Zr5Se6Te4 (P-3m1) by HSE12s+SOC → computed energy gap 0.00 eV
TiMoIr2Co4 (Amm2) by hybrid DFT (HSE06) → computed energy gap 0.00 eV
orthorhombic HfZrO2Se2 (Pmm2, orthorhombic), at 2 GPa by AM05 → computed energy gap 0.72 eV
monoclinic Ag2BiAlSe4 (C2/m, monoclinic) by hybrid DFT (HSE06) → computed energy gap 0.49 eV
tetragonal Cu2BiScSe4 (I-42m, tetragonal) by PBE0 → computed energy gap 2.18 eV
rhombohedral Pb4SnS5 (R-3m, rhombohedral), +4.5% shear deformation between [11-20] and [1-100] by SOGGA → computed energy gap 0.00 eV; vs measured: unstrained Pb0.8Sn0.2S (alloy, Pnma): band gap = 1.22 eV (295 K, diffuse reflectance)
triclinic C6H12S2 (P-1, triclinic) by HSE06+D3 → computed energy gap 3.39 eV
trigonal TlGaSSe (P3m1, trigonal), uniaxial [1-100] strain of +2.25%, laterally clamped by B1WC (remark: doubtful: the step to a band edge, which was taken from another method's bands, may not hold here) → computed energy gap 0.82 eV
tetragonal LiCuBi2O2S2 (P-4m2, tetragonal) by HSE06+D3(BJ) → computed energy gap 1.66 eV
orthorhombic BaCa2Ga4 (Immm, orthorhombic) by vdW-DF2 → computed energy gap 0.00 eV
hexagonal Zr4SnC2Sb (P-6m2, hexagonal) by DFT (r2SCAN) → computed energy gap 0.00 eV
LuNi2 Laves phase, at the lattice parameters of PuNi2 by optPBE-vdW → computed energy gap 0.00 eV